In (I4/mmm), at 0.5 GPa; AM05; density of states N(E) averaged over approximately E_F ± 0.2 eV 0.443 states/eV per atom; ⟨v_F⟩ 15.29 10⁵ m/s; ħω_p (directional average) 10.86 eV; ab-plane unscreened plasma frequency 11.04 eV; intraband plasma frequency ω_p (E ∥ c) 10.47 eV; directionally averaged resistivity–mean free path product 6.862 10⁻¹⁶ Ω m² [measured: In (I4/mmm) at ambient pressure: plasma energy 10.9 eV (unrestricted Drude plus two-Lorentz fit)]
TiNbN2 (P-6m2), on the lattice of TiMoN2; rSCAN; density of states N(E) averaged over approximately E_F ± 0.2 eV 0.580 states/eV per atom; ⟨v_F⟩ 2.516 10⁵ m/s
Pd2CuIn (P3m1); PET-OMat-S (machine-learned potential); bulk modulus B_0 110 GPa
lithium zinc phosphide (F-43m), at 4 GPa; PBEsol+D3(BJ); electron effective mass 0.31 m_0
antiperovskite Sc3InC (Pm-3m); rev-vdW-DF2; density of states N(E) averaged over approximately E_F ± 0.2 eV 0.147 states/eV per atom; VRH shear modulus G 84.69 GPa; aggregate Young's modulus Y (VRH) 198.9 GPa; elastic stiffness coefficient c11 221.2 GPa; elastic stiffness coefficient c12 41.98 GPa; elastic stiffness coefficient c44 81.57 GPa
ordered Sc0.75Al0.25N (I4/mmm); PBE; orientationally averaged effective hole mass (harmonic average) 0.321 m_0
ordered AlP0.25As0.75 (I-42m); GFN1-xTB (tight binding); bulk modulus B_0 68 GPa
W5Ti3 (R32); EAM (force field); VRH shear modulus G 77.25 GPa; aggregate Young's modulus Y (VRH) 205.1 GPa; elastic stiffness coefficient c11 289.1 GPa; elastic stiffness coefficient c12 130.4 GPa; elastic stiffness coefficient c13 165.9 GPa; elastic stiffness coefficient c33 282.6 GPa